| formula | symmetry | case | theory | remark | highest zone-center phonon [cm-1] | experiment |
|---|---|---|---|---|---|---|
| rutile MgF2 | - | +3% biaxial strain parallel to (001), zero out-of-plane strain | DFT-PBE | without LO-TO splitting | 450 | unstrained MgF2 (P42/mnm): highest zone-centre phonon 515 cm⁻¹ (polarized Raman scattering at room temperature) |
| NiAg | P-6m2, hexagonal | - | MACE-MPA-0 (machine-learned potential) | without LO-TO splitting | 204 | - |
| InGaAlAs3 | P3m1, trigonal | - | DFT-PBEsol | without LO-TO splitting | 354 | - |
| Mo2NiAl | Fm-3m, cubic | pressurized to 6 GPa | DFT-PBEsol | without LO-TO splitting | 363 | - |
| cubic K2SnBr6 | Fm-3m | - | DFT-PBEsol | without LO-TO splitting | 214 | - |
| ordered SnS0.5Se0.5 | P4/mmm, tetragonal | uniaxially strained by -0.8% along [100] | SevenNet-0 (machine-learned potential) | without LO-TO splitting | 69 | - |
| Al2SeS | R3m | - | PET-MAD-S 1.6+D3(BJ) (machine-learned potential) | without LO-TO splitting | 454 | - |
| LiMgPdSn | F-43m, cubic | - | DFT-r2SCAN | without LO-TO splitting | 348 | - |
| ordered Ga0.75Al0.25N | P-43m, cubic | biaxial ε∥ = +0.8%, (001) plane | DFT-PBEsol | without LO-TO splitting | 688 | - |
| B2 AgGd | Pm-3m | - | MACE-MPA-0 (machine-learned potential) | without LO-TO splitting | 95 | - |
| CsTlTiCl6 | P3m1 | - | DFT-PBE | without LO-TO splitting | 324 | - |
| ordered ZnS0.2Te0.8 | R3m, rhombohedral | - | Stillinger-Weber (force field) | without LO-TO splitting | 399 | - |